Computed values

Calculations on hexagonal close-packed silver (+3% (0001) biaxial strain, out-of-plane dimension fixed) with PBE+D3(BJ) (remark: without LO-TO splitting) yield a highest optical phonon frequency at Γ of 167 cm-1. With SevenNet-0 (machine-learned potential), we obtain for copper (I4/mmm, tetragonal) (remark: doubtful) a volume per atom of 11.8 Å³ per atom. When Cu (Fm-3m) is measured, the volume is 11.79 Å³/atom (293 K, diffraction).